DFT results

GGA-PBEsol gives wurtzite InP [P6₃mc, No. 186] (remark: without LO-TO splitting) a highest phonon wavenumber at q = 0 (without LO–TO splitting) of 326 cm^-1. In experiments on InP (zinc blende (B3), F-43m), the highest zone-centre phonon is 306.9 cm⁻¹ (confocal micro-Raman). PET-OMAD-S (machine-learned potential) gives AlIn5N6 [R3] (remark: without LO-TO splitting) a highest phonon wavenumber at q = 0 (without LO–TO splitting) of 618 cm^-1. PET-OMat-S (machine-learned potential) predicts that CaAuLi [Imm2] (at 6 GPa) (remark: without LO-TO splitting) has a highest phonon wavenumber at q = 0 (without LO–TO splitting) of 417 cm^-1. HSE06 hybrid DFT predicts that LiCu₃TiTe₄ [P4̄3m, No. 215] (biaxially strained by +1.5% in the (111) plane) (remark: without LO-TO splitting) has a highest phonon wavenumber at q = 0 (without LO–TO splitting) of 296 cm^-1. r2SCAN meta-GGA gives ZnPd₂In [Fm3̄m, No. 225] (remark: without LO-TO splitting) a highest phonon wavenumber at q = 0 (without LO–TO splitting) of 172 cm^-1. GGA-PBEsol predicts that Zr4InC2Se [P-6m2] (remark: without LO-TO splitting) has a highest phonon wavenumber at q = 0 (without LO–TO splitting) of 573 cm^-1. HSE06 hybrid DFT gives CaAg₄Sb₂ [R3̄m, No. 166] (remark: without LO-TO splitting) a highest phonon wavenumber at q = 0 (without LO–TO splitting) of 168 cm^-1. rVV10 gives MgGe₂I₆ [C2/m, No. 12] (remark: without LO-TO splitting) a highest phonon wavenumber at q = 0 (without LO–TO splitting) of 214 cm^-1. r2SCAN meta-GGA gives CoPtCu [Imm2] (remark: without LO-TO splitting) a highest phonon wavenumber at q = 0 (without LO–TO splitting) of 228 cm^-1. r2SCAN meta-GGA gives CdHgS2 [P-4m2] (at 8 GPa) (remark: without LO-TO splitting) a highest phonon wavenumber at q = 0 (without LO–TO splitting) of 322 cm^-1. SevenNet-0 (machine-learned potential) predicts that SrVF₆ [R3̄m, No. 166] (remark: without LO-TO splitting) has a highest phonon wavenumber at q = 0 (without LO–TO splitting) of 592 cm^-1. MACE-MPA-0 (machine-learned potential) predicts that V₄Cr [R3̄m, No. 166] (+2.25% shear deformation between [112̄0] and [0001]) (remark: without LO-TO splitting) has a highest phonon wavenumber at q = 0 (without LO–TO splitting) of 293 cm^-1. HSE06 hybrid DFT gives Sr₂Ca₂Bi₂S [I4/mmm, No. 139] ([001] axis strained uniaxially by -3%) (remark: without LO-TO splitting) a highest phonon wavenumber at q = 0 (without LO–TO splitting) of 381 cm^-1. GGA-PBEsol predicts that BSi₂P [I4̄2d, No. 122] (under 6 GPa) (remark: without LO-TO splitting) has a highest phonon wavenumber at q = 0 (without LO–TO splitting) of 807 cm^-1. r2SCAN meta-GGA predicts that SrRuZnH₆ [R3m, No. 160] (remark: without LO-TO splitting) has a highest phonon wavenumber at q = 0 (without LO–TO splitting) of 1940 cm^-1. vdW-DF predicts that SnZnSeTe [P6₃mc, No. 186] (remark: without LO-TO splitting) has a highest phonon wavenumber at q = 0 (without LO–TO splitting) of 212 cm^-1. MACE-MPA-0 (machine-learned potential) gives LaYBi₂ [R3̄m, No. 166] (biaxially strained by -0.5% in the (101̄0) plane) (remark: without LO-TO splitting) a highest phonon wavenumber at q = 0 (without LO–TO splitting) of 155 cm^-1. SevenNet-l3i5 (machine-learned potential) predicts that Na₃TeO₃F₃ [R3, No. 146] (remark: without LO-TO splitting) has a highest phonon wavenumber at q = 0 (without LO–TO splitting) of 748 cm^-1. GGA-PBEsol gives ScIn2AlN4 [Cmmm] (at 1.5 GPa) (remark: without LO-TO splitting) a highest phonon wavenumber at q = 0 (without LO–TO splitting) of 652 cm^-1. GGA-PBEsol gives ZrMo₂SiC₄ [P3m1, No. 156] (remark: without LO-TO splitting) a highest phonon wavenumber at q = 0 (without LO–TO splitting) of 753 cm^-1. PET-OMat-S+D3(BJ) (machine-learned potential) gives In₃Al₂As₃Bi₂ [R3m, No. 160] (remark: without LO-TO splitting) a highest phonon wavenumber at q = 0 (without LO–TO splitting) of 344 cm^-1. GGA-PBEsol gives cubic CdO₂ [Pa3̄, No. 205] (remark: without LO-TO splitting) a highest phonon wavenumber at q = 0 (without LO–TO splitting) of 862 cm^-1. HISS gives RuPtO₄ [Cmmm, No. 65] (biaxially strained by +1.2% in the (001) plane) (remark: doubtful: the run may have ended in a false, metastable or unconverged electronic or spin state; without LO-TO splitting) a highest phonon wavenumber at q = 0 (without LO–TO splitting) of 813 cm^-1. PET-OMAD-S (machine-learned potential) gives Al3P2As [Pmm2] (remark: without LO-TO splitting) a highest phonon wavenumber at q = 0 (without LO–TO splitting) of 444 cm^-1.